DFT results

formula & symmetry & case & method & remark & result & measured \\
\hline
Ti-Rh compound TiRh$_3$ & Pm$\bar{3}$m & palladium substitutional on rhodium (Pd$_\text{Rh}$), 1 in 24 & PBEsol & - & DOS near E$_F$ (about ±0.4 eV) 0.864 states/eV per atom & - \\
SnGe11 & Cm & Bi substituting for Sn, 1 in 4 & PBEsol & - & DOS near E$_F$ (about ±0.4 eV) 0.145 states/eV per atom & - \\
Ti-Ir-Al compound Ti$_2$IrAl$_8$ & P4/mmm & - & PBEsol+D3(BJ)-ATM & - & DOS near E$_F$ (about ±0.4 eV) 0.459 states/eV per atom & - \\
Ta-Pt-Cu compound TaPtCu$_4$ & F$\bar{4}$3m & nickel substitutional on copper (Ni$_\text{Cu}$), 25% Ni & LDA & doubtful: the average over energy may be far from the value at the Fermi level itself, and can even change the other way & DOS near E$_F$ (about ±0.4 eV) 0.498 states/eV per atom & - \\
Nb4MoCN4 & P3m1 & Hf substituting for Nb (site 2 of 4), 1 in 16 & r²SCAN+SOC & - & DOS near E$_F$ (about ±0.4 eV) 0.213 states/eV per atom & - \\
Fe$_2$TlSe$_2$ (iron thallium selenide) & I4/mmm & copper substitutional on iron (Cu$_\text{Fe}$), 1 in 10 & r2SCAN & doubtful: the cells may differ in a second way, such as a distortion that only some of them made, so their differences needn't come from the stated change & DOS near E$_F$ (about ±0.4 eV) 0.247 states/eV per atom; degree of spin polarisation around E$_F$ -64.49 % & - \\
HfNi2Si2 & I4/mmm & - & vdW-DF2 & - & DOS near E$_F$ (about ±0.4 eV) 0.585 states/eV per atom & - \\
TaFeGe (tantalum iron germanide) & P6$_3$mc & - & r²SCAN+rVV10 & - & DOS near E$_F$ (about ±0.4 eV) 0.427 states/eV per atom; degree of spin polarisation around E$_F$ -35.29 %; largest local spin magnetic moment μ$_{spin}$ 1.846 Bohr magnetons & - \\
Pd-In compound Pd$_2$In$_3$ & P$\bar{3}$m1 & molybdenum substitutional on indium (Mo$_\text{In}$) (11-fold site), 1 in 18 & r2SCAN & - & DOS near E$_F$ (about ±0.4 eV) 0.328 states/eV per atom; degree of spin polarisation around E$_F$ 5.90 %; total magnetic moment per cell 2.744 Bohr magnetons; largest local spin magnetic moment μ$_{spin}$ 2.405 Bohr magnetons & - \\
Hf$_{15}$PdN$_{16}$ (hafnium palladium nitride) & Fmm2 & - & HSE06 & - & DOS near E$_F$ (about ±0.4 eV) 0.233 states/eV per atom & - \\
Ba-Au-In compound BaAuIn$_3$ & I4mm & neutral indium vacancy defect (Vac$_\text{In}$) (4-fold site), 25-atom cell & r²SCAN+SOC & - & DOS near E$_F$ (about ±0.4 eV) 0.426 states/eV per atom & - \\
Mg-Sc-Ag compound Mg$_2$Sc$_3$Ag & P4/mmm & lithium substitutional on silver (Li$_\text{Ag}$), 25% Li & vdW-DF3-opt1 & - & DOS near E$_F$ (about ±0.4 eV) 1.135 states/eV per atom & - \\
CaPtGe (calcium platinum germanide) & P31m & tin substitutional on germanium (Sn$_\text{Ge}$), 1 in 9 & HSE12s & - & DOS near E$_F$ (about ±0.4 eV) 0.348 states/eV per atom & - \\
Np-Al compound NpAl$_2$ & Fd$\bar{3}$m & - & PBEsol+SOC & - & DOS near E$_F$ (about ±0.4 eV) 1.786 states/eV per atom; largest local spin magnetic moment μ$_{spin}$ 3.354 Bohr magnetons; largest absolute orbital contribution to an atom's magnetic moment 2.674 Bohr magnetons & ordered moment 1.52 μB (polycrystal, for Np, 237Np Mössbauer hyperfine field) \\
Ti2PdSi2 & P4/mbm & - & OFR2 & - & DOS near E$_F$ (about ±0.4 eV) 0.570 states/eV per atom & - \\
Sr$_3$Pd$_4$Bi$_2$Sb$_2$ (strontium palladium bismuth antimonide) & P$\bar{3}$m1 & tin substitutional on antimony (Sn$_\text{Sb}$), 16.7% Sn & r2SCAN & - & DOS near E$_F$ (about ±0.4 eV) 0.379 states/eV per atom & - \\
YTaCo$_4$B$_4$ (yttrium tantalum cobalt boride) & P4/mmm & neutral antisite yttrium on the cobalt sublattice (Y$_\text{Co}$), 40-atom cell & r²SCAN+rVV10 & - & DOS near E$_F$ (about ±0.4 eV) 0.522 states/eV per atom & - \\
Ta-Mo compound Ta$_3$Mo$_8$ & C2/m & hafnium substitutional on tantalum (Hf$_\text{Ta}$) (site 2 of 2), 1 in 9 & PBEsol & - & DOS near E$_F$ (about ±0.4 eV) 0.501 states/eV per atom & - \\
Mg-Pt-Pd compound Mg$_2$Pt$_3$Pd$_8$ & P$\bar{1}$ & - & BEEF-vdW & - & DOS near E$_F$ (about ±0.4 eV) 1.083 states/eV per atom & - \\
V-Pt-Al compound VPtAl$_2$ & P4/mmm & gold substitutional on platinum (Au$_\text{Pt}$), 1 in 8 & r2SCAN & doubtful: the average over energy may be far from the value at the Fermi level itself, and can even change the other way & DOS near E$_F$ (about ±0.4 eV) 0.584 states/eV per atom & - \\
B3 Ga1 N2 P2 & Cm & neutral antisite boron on the gallium sublattice (B$_\text{Ga}$) (3-fold site), 32-atom cell & HSEsol & - & DOS near E$_F$ (about ±0.4 eV) 0.099 states/eV per atom & - \\
Ag5Ge2O6 & P-31m & - & AM05 & - & DOS near E$_F$ (about ±0.4 eV) 0.136 states/eV per atom & - \\
Rh-Ni-Ga compound Rh$_3$NiGa$_2$ & P4/mmm & - & v2-sregTM & - & DOS near E$_F$ (about ±0.4 eV) 0.582 states/eV per atom; degree of spin polarisation around E$_F$ -44.93 %; largest local spin magnetic moment μ$_{spin}$ 0.953 Bohr magnetons & - \\
D019 Ti$_3$Sn & - & arsenic substitutional on tin (As$_\text{Sn}$), 1 in 6 & r²SCAN+SOC & - & DOS near E$_F$ (about ±0.4 eV) 1.095 states/eV per atom & - \\